Q: What does rVV10 give for copper metasilicate in Pmma (+3% strain applied along the [010] axis) (remark: not the ground state)?
A: The atomic volume is 11.9 Å³/atom.
Experimentally, unstrained CuSiO3 (R-3) has a volume of 15.50 Å³/atom (diffraction).

Q: What does r²SCAN give for Ca2Zn4S5Se in P3m1?
A: The atomic volume is 23.5 Å³/atom.

Task: estimate the r²SCAN result for IrCu3 in Pm-3m.
Answer: mean Fermi speed 3.836 10⁵ m/s, direction-averaged Drude plasma frequency 5.265 eV and orientationally averaged ρλ figure of merit 8.413 10⁻¹⁶ Ω m²

Q: What does LDA give for Ga4NP2Sb in R3m (remark: doubtful: it includes the strain energy of another functional's geometry)?
A: The ΔEf is -0.15 eV/atom.

Q: What does r²SCAN give for ordered CdS0.125Se0.875 in P3m1?
A: The frequency of the lowest Γ-point optical mode (negative values denote imaginary frequencies) is 17.12 cm-1, the directionally averaged lattice thermal conductivity κL at 300 K is 5.728 W/m·K, the lattice thermal conductivity perpendicular to the c axis at 300 K is 5.852 W/m·K, the c-axis phonon thermal conductivity κph at T = 300 K is 5.481 W/m·K and the Tr(κL)/3 at 300 K with zero isotopic mass variance is 5.847 W/m·K.

Q: What does LDA give for Sn3InN in Pm-3m (remark: doubtful: it includes the strain energy of another functional's geometry)?
A: The ΔEf is 0.32 eV/atom.

Task: estimate the r²SCAN result for TiRuCu2 in P4/mmm.
Answer: D(E) averaged from about 0.2 eV below to about 0.2 eV above EF 0.229 states/eV per atom, mean Fermi speed 3.401 10⁵ m/s, direction-averaged Drude plasma frequency 2.687 eV, basal-plane Drude plasma energy ħω_p 2.557 eV, intraband plasma energy for polarisation parallel to the c axis 2.929 eV and orientationally averaged ρλ figure of merit 35.65 10⁻¹⁶ Ω m²

Q: What does r²SCAN give for MoCoRh5Al in Pmmm?
A: The frequency of the lowest Γ-point optical mode (negative values denote imaginary frequencies) is 121.5 cm-1.